DFT results

| compound | symmetry | case | observed | theory | remark | atomic volume [Å3/atom] |
|---|---|---|---|---|---|---|
| GaAlN2 | P3m1 | - | - | DFT (PBEsol) | - | 11 |
| iron (Fe) | Fm-3m | - | volume 11.58 Å³/atom (diffraction) | DFT (r2SCAN) | doubtful | 12 |
| WZrS4 | P-6m2 | +3% biaxial strain in the (0001) plane | - | GFN1-xTB (tight binding) | doubtful: it relaxed to a cell whose proportions differ from the given one's by over 8% | 20 |
| Ta2Nb5VN8 | P3m1 | external pressure of 12 GPa | - | PET-MAD-S 1.6 (machine-learned potential) | - | 12 |
| Y2FeAlO6 | P4/mmm | - | - | PET-OMat-S (machine-learned potential) | - | 11 |
| Ga4PAs3 | Pc | - | - | GFN1-xTB (tight binding) | - | 24 |
| Sr2ZrSnO6 | I4/m | - | - | DFT (PBEsol) | - | 13 |
| Ca3Ag3AsP2 | P-62m | ordered P-62m structure with 67% unlike-atom pairs | - | r2SCAN+D3(BJ)-ATM | - | 20 |
| MgZn2O3 | P3m1 | - | - | rigid-ion Morse (force field) | - | 12 |
| tistarite (titanium(III) oxide) | - | - | volume 10.53 Å³/atom (diffraction) | DFT-LDA | - | 10 |
| TaWMoP3 | Cm | - | - | DFT (PBEsol) | - | 15 |
| Fe6CoPt | P4/mmm | -1.2% axial strain in the [110] direction | - | SevenNet-l3i5 (machine-learned potential) | - | 12 |